Computed values

DFT-PBEsol predicts that Sc2Rh4Zn2B (I4/mmm, tetragonal) has a bulk modulus B of 172 GPa. DFT-PBEsol gives BeHg4S5 (P3m1) an average volume per atom of 23.1 Å³ per atom. DFT-HSE06 gives AgZnGaS3 (Cm, monoclinic) ((001) biaxial strain, ε = -2%) a maximum distance from Zn to its first-shell neighbors of 2.390 Å. DFT-PBEsol predicts that Mg2ZnCoF8 (P-1) (+1.12% shear strain between [100] and [001]) has a net magnetization of 0.25 μ_B/atom. DFT-r2SCAN gives HfRh (P4/mmm) an average volume per atom of 17.1 Å³ per atom. In the lab, HfRh (Pm-3m) shows a volume of 16.80 Å³/atom (diffraction). DFT-HSE06 gives HfZr2Ni4Ge4 (Immm, orthorhombic) an average volume per atom of 14.8 Å³ per atom. B1WC predicts that InAl4P4N (Imm2) has a calculated bandgap energy of 1.87 eV. DFT-r2SCAN predicts that Ru2Ag2Co (R3m, rhombohedral) (up-up-down spin configuration) has an average DOS within approximately ±0.4 eV of the Fermi level of 0.779 states/eV per atom, a spin polarisation of the electronic states near the Fermi level of -5.06 %, a largest local spin magnetic moment μ_spin of 2.010 Bohr magnetons and a ΔE with respect to the parallel-spin start of 1.443 meV per Co atom. MACE-MPA-0 (machine-learned potential) predicts that Co4Cu3Pd (P-6m2) has a bulk modulus B of 165 GPa. GW (G₀W₀@PBE) predicts that HfSnO4 (P-4m2, tetragonal) has a calculated bandgap energy of 3.17 eV. DFT-PBEsol predicts that Na3CrO4 (I-42m, tetragonal) has a ρ of 2.811 g cm⁻³, an avg. NN distance rNN of 1.964 Å, an a of 5.797 Å, a cell length c of 6.503 Å and a Na-site bond length averaged over the 4 nearest neighbours of 2.396 Å. DFT-r2SCAN predicts that Mn2CoPt2Ni (P4mm, tetragonal) (remark: not the ground state) has a shear sound speed (polycrystalline) of 2.450 km s⁻¹ and a ΘD (elastic) of 342.0 K. MACE-MPA-0 (machine-learned potential) gives Mg3HfTi2Pt6 (Cmmm, orthorhombic) (remark: doubtful: it relaxed to a cell whose proportions differ from the given one's by over 8%) a bulk modulus B of 113 GPa. DFT-r2SCAN gives PuZn2 (Fd-3m, cubic) an average DOS within approximately ±0.2 eV of the Fermi level of 1.464 states/eV per atom, a spin polarisation of the electronic states near the Fermi level of 56.92 % and a largest local spin magnetic moment μ_spin of 5.176 Bohr magnetons. DFT-PBEsol predicts that AgScF4 (P4/mmm, tetragonal) has an electron effective mass of 0.60 m₀. DFT-PBEsol gives Re3Si (Fm-3m) an average DOS within approximately ±0.2 eV of the Fermi level of 0.788 states/eV per atom, a mean carrier speed at the Fermi energy of 3.954 10⁵ m/s, a polycrystalline shear modulus in the Voigt-Reuss-Hill approximation of 50.63 GPa, an isotropic Young's modulus in the Voigt–Reuss–Hill (VRH) scheme of 144.6 GPa, an elastic stiffness constant C11 of 392.1 GPa and an elastic stiffness constant C12 of 303.7 GPa.